WCoGe in Pnma; HSE06; density of states within about 0.4 eV of the Fermi level 0.426 states/eV per atom
Y6Si2PTe3 in C2/m, neutral C interstitial, 36-atom cell, from the pure elements; PET-OMAD-S (machine-learned potential); formation energy 2.21 eV
ZrPdAs in P63/mmc, Ti substituting for Zr (site 1 of 2), 1 in 16; HSE06; theoretical gap between filled and empty levels 0.000 eV; largest spin moment on one atom 0.943 μB
CuInSe<sub>2</sub> in I-42m; LDA+U; hole mass (harmonic mean over directions) 1.257 m_e; shear modulus (Hill average) 10.88 GPa; Young's modulus (Hill average) 28.76 GPa; elastic constant C11 42.87 GPa; elastic constant C12 33.17 GPa; elastic constant C13 16.12 GPa; vs experiment: CuInSe2 (I-42d): shear modulus = 21.81 GPa (polycrystal, 295 K, from pulse-echo speeds of sound); CuInSe2 (chalcopyrite, I-42d): hole mass = 0.71 m_e (300 K), Young's modulus = 68.8 GPa (ultrasound)
BaCuCrTe3 in P21/m, (010) surface, 10.5 Å film; HSE06; magnetic moment 0.50 μB per atom
Ag<sub>2</sub>Au<sub>6</sub>Sn in Imm2; SCAN (remark: doubtful: it includes the strain energy of another functional's geometry); formation energy -0.03 eV per atom
orthorhombic ZnSnN<sub>2</sub> (0 1 0) in Pna2<sub>1</sub>, 10.1 Å thick film; PET-OMat-S (machine-learned potential); surface energy 1.36 J/m²
InGa<sub>3</sub>Al<sub>8</sub>As<sub>12</sub> in Cm; SCAN (remark: doubtful: it includes the strain energy of another functional's geometry); formation energy -0.52 eV per atom
ZnN2O6 in Pa-3, Ge substituting for N, 1 in 8; MACE-MPA-0 (machine-learned potential); substitution energy -1.52 eV
PdAu<sub>2</sub>Al<sub>6</sub> (1 0 0) in Immm, 8.5 Å thick film; SG4; density of states within about 0.2 eV of the Fermi level 0.442 states/eV per atom
MgZn<sub>2</sub>S<sub>3</sub> (0 1 0) in Imm2, 11.6 Å thick film; sX-LDA (remark: doubtful: it includes the strain energy of another functional's geometry); surface energy 0.62 J/m²
Fe<sub>5</sub>Ir<sub>7</sub> in Cmmm; PBEsol+DMFT (remark: not the ground state); theoretical band gap 0.00 eV
La<sub>2</sub>NiGaO<sub>6</sub> in C2/m, neutral O vacancy defect (site 1 of 2), supercell of 40 atoms; HISS; theoretical widest gap near the Fermi level 1.243 eV; theoretical gap between filled and empty levels 0.083 eV; largest spin moment on one atom 1.470 μB
SrPd<sub>2</sub>Sb<sub>2</sub> (1 0 0) in P4/nmm, 13.9 Å thick film; r2SCAN; mean distance to the nearest neighbour 2.770 Å; distance between the film's outermost nuclei 12.16 Å; shortest distance between two atoms 2.592 Å
Ba<sub>4</sub>As<sub>2</sub>O (1 0 0) in I4mm, 5.1 Å thick film; N12-SX; theoretical band gap 1.05 eV
Ga<sub>3</sub>Al<sub>3</sub>As<sub>2</sub>Sb<sub>4</sub> in Pmm2, C on the As site, substitution level 1/8; PBEsol (remark: doubtful); substitution energy 2.20 eV
TbIr2B2 (terbium iridium boride) in Fddd, orthorhombic; MACE-MPA-0 (machine-learned potential); formation energy -0.75 eV per atom
Fe2RuNi2Cu in C2; PET-OMat-S (machine-learned potential); transverse speed of sound in a polycrystal 2.825 km/s; elastic Debye temperature 412.9 K
Ti3VC2N2 in C2/m, (010) surface, 7.5 Å film; PBEsol; surface energy 3.15 J/m²
YRh<sub>2</sub>Sn (1 0 0) in I4/mmm, 6.7 Å thick film; r2SCAN (remark: doubtful); density of states within about 0.2 eV of the Fermi level 0.620 states/eV per atom
Mg<sub>5</sub>Y in R32; MEAM (force field); volume 24.0 Å³ per atom
Mg<sub>3</sub>Zn<sub>4</sub>S<sub>5</sub>Se<sub>2</sub> in R3m, neutral interstitial Mg, supercell of 42 atoms; PBEsol; theoretical widest gap near the Fermi level 1.111 eV; theoretical gap between filled and empty levels 1.111 eV
Be8PO7 in Cm, far pair; r2SCAN (remark: doubtful); lattice constant b 11.08 Å
ScV<sub>2</sub> (1 1 0) in I4/mmm, 9.0 Å thick film; PBEsol; surface energy 2.09 J/m²